We ran MACE-MPA-0 (machine-learned potential) on N$_{2}$PSTi$_{4}$ (P$\bar{6}$m2, hexagonal) and found that its heat of formation is -1.51 eV/atom. We ran PBEsol on strontium aluminate (SrAl$_{2}$O$_{4}$) (Pnma, orthorhombic) and found that its heat of formation is -2.99 eV/atom. Experiment gives SrAl2O4 (α, P21) a formation enthalpy of -2338.9 kJ/mol (298 K). When GeSeSnTe (Pmn2$_{1}$, orthorhombic) is calculated with r²SCAN+rVV10, the m$_{e}$* is 0.24 m_e. When Heusler NbCo2Al (Fm-3m) (+4.5% shear strain between [001] and [110]) is calculated with PBEsol, the DOS near E$_{F}$ (about ±0.2 eV) is 0.376 states/eV per atom, the average Fermi velocity is 2.975 10⁵ m/s, the degree of spin polarisation around E$_{F}$ is 45.25 %, the highest spin moment of any atom is 1.010 Bohr magnetons, the total energy per atom referenced to zero strain is 10.03 meV atom⁻¹ and the shearing stress is 5.551 GPa. Experiment gives unstrained NbCo2Al (Fm-3m) an ordered moment of 0.67 μB (for Co).